pyrochlore gadolinium hafnate
functional: r²SCAN+rVV10
maximum atomic magnetic moment μ_max: 6.85 μB
magnetisation μ_0M: 0.00 T
energy gain of the FM state over the most stable alternative spin configuration: -2 meV per magnetic atom

Zn8P8TeSe8S15 [P1]
functional: r²SCAN+D4
density: 3.87 g/cc
signed distance to the hull of all other phases (positive above): 27 meV atom⁻¹

TiIrSi [No. 62]
functional: RPBE
RPBE ΔE_ads(*H): -0.56 eV
RPBE adsorption energy of H relative to that of OH: 0.35 eV

Cs3Te22 [I4/m]
functional: r²SCAN+rVV10
formation energy per atom: -0.28 eV/atom

wurtsalt ZnZrN₂
functional: a hybrid's calculation of manganese's light (HSE06 ΔSCF on r²SCAN+U's structure, scaled to measurement)
Mn²⁺ photoluminescence (PL) energy: 1.829 eV

FePt₅(131) [No. 65]
functional: DFT (r2SCAN)
remark: on (131), next to Pt
r2SCAN activation energy for dissociation of adsorbed H₂S: 0.11 eV
r2SCAN dissociative adsorption energy of H₂S (adjacent fragments): -1.39 eV
TS energy for H₂S bond scission calculated with the r2SCAN meta-GGA: -0.719 eV

calcium dioxide [No. 205]
functional: DFT (r2SCAN)
volume: 13.2 Å3/atom

K₂CuSb [No. 63]
functional: r²SCAN+rVV10
density: 3.46 g/cc
signed distance to the hull of all other phases (positive above): 30 meV atom⁻¹
cohesive energy: 2.58 eV/atom

Co2PtTe6 [P-31m]
functional: r²SCAN+rVV10
G: 26 GPa
Young's modulus E: 67 GPa

Ti₂NbAlB₈(0001) [No. 191]
functional: DFT (r2SCAN)
surface energy γ: 1.44 J/m2

Er₂ZnS₄ [No. 62], Ca at the Er position (Ca_Er)
functional: r²SCAN, against HSE06's band edges
remark: 4f levels left out
donor ionization energy ΔE_D from the conduction band edge: 2.93 eV
acceptor transition level relative to the valence band maximum: 0.42 eV
ionisation energy of the defect's deepest level with respect to the closer band edge: 0.42 eV

ordered Sc₀.₂₅Al₀.₇₅N [No. 8], Ni at the Al position (Ni_Al)
functional: the study of a defect in DD-RSH-CAM (with r²SCAN's lattice and size correction)
DD-RSH-CAM donor ionization energy: 4.81 eV
acceptor charge transition level (CTL) of the defect above E_V in DD-RSH-CAM: 1.90 eV
DD-RSH-CAM depth of the defect's deepest level from the nearer band edge: 1.90 eV